Crystal & Space group & Case & Theory & Remark & Result & expt. \\
\hline
BaPbTi2O6 & Amm2 & - & r2SCAN & - & calculated bandgap 2.64 eV & - \\
AgMgAuSn & F-43m & at 1.5 GPa & PBE & - & DOS near E$_F$ (about ±0.2 eV) 0.303 states/eV per atom; average v$_F$ 8.795 10⁵ m/s & - \\
PdPt$_5$Ge$_2$Si & Amm2, #38 & 6 GPa & PBEsol & - & mean atomic volume 14.4 Å^3/atom & - \\
B1 silver monochloride & - & (110) biaxial strain, ε = +1.5% & PBEsol & - & crystal density 5.857 g cm⁻³; nearest-neighbor distance averaged over all atoms 2.712 Å; minimum distance from Ag to its nearest neighbors 2.712 Å; maximum first-shell bond length around silver 2.763 Å; out-of-plane strain normal to (110) -2.283 % & unstrained AgCl (Fm-3m): density 5.56 g/cm³ (single crystal, 293 K) \\
ordered Ga$_{0.25}$Al$_{0.75}$N & Cm, #8 & +1% biaxial strain in (001), no Poisson relaxation & PBE+D3 & - & directionally averaged hole effective mass (harmonic mean) 0.723 m0; strain energy 3.027 meV atom⁻¹; ⟨σ$_∥$⟩ (tension positive) 4.411 GPa & - \\
TaTiCa$_2$O$_6$ & P4/mmm, #123 & 12 GPa & PBEsol & - & DOS near E$_F$ (about ±0.2 eV) 0.181 states/eV per atom & - \\
tantalum(IV) carbide (TaC) & P3m1, #156 & 4 GPa & PBEsol & - & DOS near E$_F$ (about ±0.4 eV) 0.400 states/eV per atom & - \\
Sr2PbTiO6 & P4/mmm & - & PBEsol & - & directionally averaged hole effective mass (harmonic mean) 1.206 m0; modulus of rigidity (Hill average) 82.20 GPa; Young's modulus E in the Hill approximation 208.9 GPa; elastic modulus C$_{11}$ 263.0 GPa; elastic modulus C$_{12}$ 114.8 GPa & - \\
orthorhombic AgAs$_2$CuS$_2$ & Pmn2$_1$ & -1% uniaxial strain along [100] & PBE+D3 & - & calculated bandgap 0.00 eV & - \\
GeSSe & - & sheet & HSE03 & - & calculated bandgap 0.59 eV & - \\
CrMoO$_6$ & Amm2, #38 & (001) biaxial strain, ε = -1.5% & HSE06 & - & calculated bandgap 2.96 eV & - \\
titanium(III) nitride (TiN) & - & - & AM05 & - & DOS near E$_F$ (about ±0.2 eV) 0.398 states/eV per atom; modulus of rigidity (Hill average) 202.5 GPa; Young's modulus E in the Hill approximation 495.4 GPa; elastic modulus C$_{11}$ 640.3 GPa; elastic modulus C$_{12}$ 127.2 GPa; elastic modulus C$_{44}$ 172.8 GPa & shear modulus 210 GPa (polycrystal, 298 K), Young's modulus 343 GPa, C11 625 GPa (cubic), C12 171 GPa (cubic), C44 163 GPa (cubic) \\
B2 W$_{0.5}$Mo$_{0.5}$ & Pm-3m, #221 & -4.5% [111] uniaxial strain, lateral dimensions fixed & LDA (VWN) & - & DOS near E$_F$ (about ±0.2 eV) 0.517 states/eV per atom & - \\
copper (Cu) & - & - & PBEsol & - & a-axis length 3.566 Å; crystal density 9.307 g cm⁻³; nearest-neighbor distance averaged over all atoms 2.522 Å & a = 3.61 Å (cubic), density 8.94 g/cm³ (ccp, 293 K) \\
elemental silicon (Si) & - & - & SCAN & - & mean atomic volume 20.1 Å^3/atom & volume 20.02 Å³/atom (298 K, diffraction) \\
TaTi3Si3Ge & Pm & - & PBE & doubtful: it includes the strain energy of another functional's geometry & formation energy per atom -0.41 eV per atom & - \\
TaCo3 & P3m1 & at 5 GPa & PBEsol & - & calculated bandgap 0.00 eV & - \\
NiMnF$_4$ & Cmmm, #65 & -2.4% [100] uniaxial strain, lateral dimensions fixed & PBEsol & doubtful & strain energy 5.002 meV atom⁻¹ & - \\
ScAlN2 & R3m & - & PBE & - & formation energy per atom -1.39 eV per atom & - \\
MoP & P-6m2 & -1% biaxial strain in the (0001) plane & PET-MAD-S 1.6 (machine-learned potential) & - & mean atomic volume 14.2 Å^3/atom & unstrained MoP (P-6m2): volume 14.35 Å³/atom (diffraction) \\
Sr2ZrHfO6 & Pmm2 & - & PBEsol & - & effective mass of electrons 0.57 m0 & - \\
wurtzite mercury(II) selenide & P6$_3$mc, #186 & - & MACE-MPA-0 (machine-learned potential) & - & formation energy per atom -0.21 eV per atom & HgSe (cubic, F-43m): formation enthalpy -59 kJ/mol, or -0.306 eV/atom \\
Pt$_{10}$LaNa & P6/mmm, #191 & - & PET-OMat-S (machine-learned potential) & without LO-TO splitting & highest optical phonon frequency at Γ 232 cm⁻¹ & - \\
ordered W$_{0.25}$Mo$_{0.75}$O$_2$ & Pmm2, #25 & - & PBEsol & doubtful: it includes the strain energy of another functional's geometry & formation energy per atom -2.01 eV per atom & - \\
Li6CoCl8 & Fm-3m & - & PBEsol & doubtful & DOS near E$_F$ (about ±0.4 eV) 0.261 states/eV per atom; spin polarization ratio near the Fermi energy -95.31 % & - \\
Ga$_2$NI & P-6m2, #187 & - & HSE03 & - & calculated bandgap 0.00 eV & - \\
CaMg3H8 & Immm & at 4.5 GPa & MACE-MPA-0 (machine-learned potential) & - & mean atomic volume 10.4 Å^3/atom & - \\
chalcopyrite zinc silicon diarsenide & - & - & PBE+D2 & - & calculated min. direct gap 0.873 eV & smallest direct gap 2.12 eV (chalcopyrite, 300 K, A transition, pseudodirect material) \\
Ga$_4$B$_3$P$_7$ & Cm, #8 & uniaxial [001] strain of -1.5% & GLLB-SC & - & directionally averaged hole effective mass (harmonic mean) 0.282 m0 & - \\
Mo$_2$WZrN$_4$ & P-3m1, #164 & - & PBE & - & a-axis length 2.906 Å; lattice constant c 11.60 Å; crystal density 10.23 g cm⁻³; nearest-neighbor distance averaged over all atoms 2.186 Å; minimum distance from Mo to its nearest neighbors 2.160 Å; maximum first-shell bond length around molybdenum 2.226 Å & - \\
RhMnCa$_3$O$_6$ & C2/c, #15 & - & PBE+U & - & formation energy per atom -2.56 eV per atom & - \\
CrZrN$_2$ & P4/mmm, #123 & - & LDA & - & formation energy per atom -1.30 eV per atom & - \\